Calculated properties

compound  space group  case  theory  result  expt.
CsFeO2  I-42d  -  DFT (r2SCAN)  maximum on-site magnetic moment 3.48 μ_B; net magnetization 0.00 T; energy change from FM to the most stable non-FM ordering -487.5 meV per magnetic atom  CsFeO2 (Pbca): ordered moment = 3.9 μB (for Fe, neutron powder diffraction)
RuIrO5  Pmn21  -  r2SCAN+rVV10  formation energy -0.94 eV per atom  -
Ba4Be4Si19  P42mc  -  DFT (r2SCAN)  formation energy -0.21 eV per atom  -
V3Cr2GaSn2  I4/m  double counting: fixed, bands: pbesol, kelvin: 600  PBEsol+DMFT at 600 K with a fixed double counting  magnetic-ion contribution to the states at the poorer edge of the DMFT gap (0 if there is no gap or a wide band sets it) 0.00 %  -